DFT results

1. Fe2Pt3Ni (C2/m): PBEsol+SOC near-Fermi-level density of states (DOS, window half-width ≈ 0.2 eV) 0.931 states/eV per atom, highest spin moment of any atom 3.054 μB, largest orbital moment magnitude on any atom 0.076 μB
2. ordered K0.5Li0.5TaO3 (Fm-3m): r²SCAN mean atomic volume 12.4 Å^3/atom
3. ordered GaTe0.75Se0.25 (P3m1), +2.25% shear strain between [0001] and [11-20]: r2SCAN+D3(BJ) calculated Eg^dir 0.751 eV
4. Sr6AlFeO2 (Fm-3m), -1% uniaxial strain along [111]: HSE highest spin moment of any atom 2.964 μB
5. beta-tellurium trioxide, at 4 GPa: LDA mean atomic volume 10.7 Å^3/atom; vs measured: TeO3 (R-3c) at ambient pressure: volume 11.35 Å³/atom (diffraction)
6. AlInSi2O7 (C2): GGA-PBEsol electron band mass 0.42 mₑ
7. Co3Si (Pm-3m), +1.5% biaxial strain in the (111) plane: r2SCAN+SOC (remark: doubtful: the run may have ended in a false, metastable or unconverged electronic or spin state) near-Fermi-level density of states (DOS, window half-width ≈ 0.2 eV) 1.388 states/eV per atom, highest spin moment of any atom 1.319 μB, largest orbital moment magnitude on any atom 0.066 μB
8. ZnPbAs2 (I-42d), at 2 GPa: GGA-PBEsol lowest Γ-point phonon frequency excluding acoustic modes (imaginary reported as negative) 41.49 1/cm
9. Rh2NiGe (P4/mmm): PET-OMat-S (machine-learned potential) lowest Γ-point phonon frequency excluding acoustic modes (imaginary reported as negative) 102.5 1/cm
10. CaGa2Se2Te2 (Cccm): HSE (remark: without LO-TO splitting) ω_max(Γ) 272 1/cm
11. Sc3In2GaN6 (Amm2): SevenNet-l3i5 (machine-learned potential) E_form -0.85 eV atom⁻¹
12. Au2CrO2 (P-3m1), -0.5% biaxial strain in the (0001) plane: LDA (remark: doubtful) near-Fermi-level density of states (DOS, window half-width ≈ 0.2 eV) 0.513 states/eV per atom